First-principles data

Ta4WCN4 (space group P3m1, No. 156)
functional: PET-OMat-S (machine-learned potential)
elastic modulus C44: 166.9 GPa
Poisson's ratio (Voigt–Reuss–Hill average): 0.254
longitudinal wave velocity of the polycrystalline aggregate: 6.331 km s⁻¹
polycrystalline transverse sound velocity: 3.634 km s⁻¹
θD from elastic constants: 541.2 K

rocksalt lanthanum bismuthide, in the unit cell of LaSb
functional: PBEsol
elastic modulus C44: 15.30 GPa
Poisson's ratio (Voigt–Reuss–Hill average): 0.294
longitudinal wave velocity of the polycrystalline aggregate: 3.536 km s⁻¹
polycrystalline transverse sound velocity: 1.911 km s⁻¹
θD from elastic constants: 195.5 K
expt.: unstrained LaBi (NaCl type, Fm-3m): Debye temperature 179 K (calorimetric, extrapolated to 0 K)

Ga2AlAsSb2 (space group P3m1)
functional: MACE-MPA-0 (machine-learned potential)
elastic modulus C44: 22.71 GPa
Poisson's ratio (Voigt–Reuss–Hill average): 0.286
empirical Vickers hardness estimate: 4.021 GPa
longitudinal wave velocity of the polycrystalline aggregate: 4.263 km s⁻¹
polycrystalline transverse sound velocity: 2.334 km s⁻¹
θD from elastic constants: 256.8 K

KZrPBr2 (space group P-6m2, No. 187)
functional: PET-MAD-S 1.6 (machine-learned potential)
elastic modulus C44: 19.52 GPa
Poisson's ratio (Voigt–Reuss–Hill average): 0.366

Bi2InGaO6 (space group R3, No. 146)
functional: MACE-MPA-0 (machine-learned potential)
elastic modulus C44: 38.42 GPa
Poisson's ratio (Voigt–Reuss–Hill average): 0.355
longitudinal wave velocity of the polycrystalline aggregate: 4.783 km s⁻¹
polycrystalline transverse sound velocity: 2.267 km s⁻¹
θD from elastic constants: 313.3 K

ThRu2Si2 (space group I4/mmm, No. 139)
functional: PET-OMat-S (machine-learned potential)
elastic modulus C44: 85.85 GPa
Poisson's ratio (Voigt–Reuss–Hill average): 0.272
longitudinal wave velocity of the polycrystalline aggregate: 5.449 km s⁻¹
polycrystalline transverse sound velocity: 3.051 km s⁻¹
θD from elastic constants: 390.1 K

wurtzite indium(III) arsenide
functional: PBE
elastic modulus C44: 20.62 GPa
Poisson's ratio (Voigt–Reuss–Hill average): 0.286
empirical Vickers hardness estimate: 3.737 GPa
longitudinal wave velocity of the polycrystalline aggregate: 3.926 km s⁻¹
polycrystalline transverse sound velocity: 2.149 km s⁻¹
θD from elastic constants: 231.2 K
expt.: InAs (F-43m): Poisson's ratio 0.282 (isotropic average of measured elastic constants), longitudinal speed of sound 4.2 km/s, transverse speed of sound 2.35 km/s; InAs (sphalerite, F-43m): microindentation hardness 330 kgf/mm², Debye temperature 249 K

Ni3Pt2Mn (space group P4/mmm)
functional: PET-OMat-S (machine-learned potential)
elastic modulus C44: 102.0 GPa

ZnSiN2 (zinc silicon nitride) (space group P3m1, No. 156)
functional: PET-OMAD-S (machine-learned potential)
elastic modulus C44: 72.80 GPa

MoRu2Al (space group Fm-3m, No. 225)
functional: r2SCAN+rVV10
elastic modulus C44: 124.9 GPa
Poisson's ratio (Voigt–Reuss–Hill average): 0.332
longitudinal wave velocity of the polycrystalline aggregate: 6.453 km s⁻¹
polycrystalline transverse sound velocity: 3.236 km s⁻¹
θD from elastic constants: 449.0 K

Cr3MnGaIn (space group P4mm, No. 99)
functional: PET-OMat-S (machine-learned potential)
elastic modulus C44: 93.18 GPa

Nb2CoCuSn2 (space group P3m1, No. 156)
functional: PET-OMat-S (machine-learned potential)
elastic modulus C44: 69.70 GPa
Poisson's ratio (Voigt–Reuss–Hill average): 0.315
longitudinal wave velocity of the polycrystalline aggregate: 4.765 km s⁻¹
polycrystalline transverse sound velocity: 2.475 km s⁻¹
θD from elastic constants: 319.2 K

cubic CsPbBr3 (space group Pm-3m)
functional: LDA
elastic modulus C44: 3.83 GPa
Poisson's ratio (Voigt–Reuss–Hill average): 0.333
longitudinal wave velocity of the polycrystalline aggregate: 2.752 km s⁻¹
polycrystalline transverse sound velocity: 1.376 km s⁻¹
θD from elastic constants: 136.5 K
expt.: C44 2.45 GPa (at 420 K, by inelastic neutron scattering, on a single crystal)

LiScCoH5 (space group P4/nmm, No. 129)
functional: PET-OMat-S (machine-learned potential)
elastic modulus C44: 26.71 GPa
Poisson's ratio (Voigt–Reuss–Hill average): 0.230
longitudinal wave velocity of the polycrystalline aggregate: 5.862 km s⁻¹
polycrystalline transverse sound velocity: 3.471 km s⁻¹
θD from elastic constants: 565.7 K

Co3Pt2Pd3 (space group P4mm, No. 99)
functional: PET-OMat-S (machine-learned potential)
elastic modulus C44: 95.76 GPa
Poisson's ratio (Voigt–Reuss–Hill average): 0.307
longitudinal wave velocity of the polycrystalline aggregate: 4.529 km s⁻¹
polycrystalline transverse sound velocity: 2.388 km s⁻¹
θD from elastic constants: 331.0 K

NiAuPd2In2 (space group P3m1, No. 156)
functional: SevenNet-0 (machine-learned potential)
elastic modulus C44: 6.94 GPa
Poisson's ratio (Voigt–Reuss–Hill average): 0.455
longitudinal wave velocity of the polycrystalline aggregate: 3.501 km s⁻¹
polycrystalline transverse sound velocity: 1.002 km s⁻¹
θD from elastic constants: 132.9 K